[GGA-PBE] cubic perovskite PbTiO3: volume = 12 Å3/atom; vs measured: PbTiO3 (P4mm): volume 12.67 Å³/atom (158 K, diffraction)
[MACE-MPA-0 (machine-learned potential)] CuPt-ordered GaAlAs2 (#160), -1.5% uniaxial strain along [0001]: volume = 23 Å3/atom
[MACE-MPA-0+D3(BJ) (machine-learned potential)] HfZrS4 (#164), +0.8% biaxial strain in the (0001) plane: volume = 22 Å3/atom
[PET-MAD-S 1.6 (machine-learned potential)] Ta2Al3C4 (#194), +1% uniaxial strain along [1-100]: volume = 11 Å3/atom
[GGA-PBEsol] Hf4N3 (I4/mmm), -1% biaxial strain in the (001) plane: volume = 13 Å3/atom
[revPBE] L12 LaPd3: volume = 19 Å3/atom; vs measured: volume 18.85 Å³/atom (diffraction)
[r²SCAN] Cu2STe (P3m1): volume = 21 Å3/atom
[PET-OMat-S (machine-learned potential)] NbTaW2Mo4 (R-3m): volume = 16 Å3/atom